Simulation summary

PET-OMat-S (machine-learned potential) predicts that AsBa2O6V [P4/mmm, tetragonal] has a B0 of 129 GPa.

DFT (PBEsol) predicts that InO4ScZn [R3m, rhombohedral] has a B0 of 156 GPa.

PET-MAD-S 1.6 (machine-learned potential) gives niobium nitride [Fm-3m, cubic] (on the lattice of HfN) a B0 of 182 GPa. In experiments on unstrained NbN (Fm-3m), the bulk modulus is 348 GPa.

DFT (PBEsol) gives stannite Cu2ZnGeS4 [I-42m] (on the lattice of Cu2ZnSnS4) a B0 of 62 GPa.

EAM (force field) predicts that AuPd [P4/mmm, tetragonal] (on the lattice of AuCu) has a B0 of 285 GPa.

DFT (PBE) gives FeSi-type cobalt monosilicide (remark: doubtful) a B0 of 220 GPa. When it is measured, the bulk modulus is 207 GPa.

MACE-MPA-0 (machine-learned potential) predicts that AgCoSn8 [C222, orthorhombic] has a B0 of 52 GPa.

PET-OMAD-S (machine-learned potential) predicts that InN3Y2 [Immm, orthorhombic] has a B0 of 161 GPa.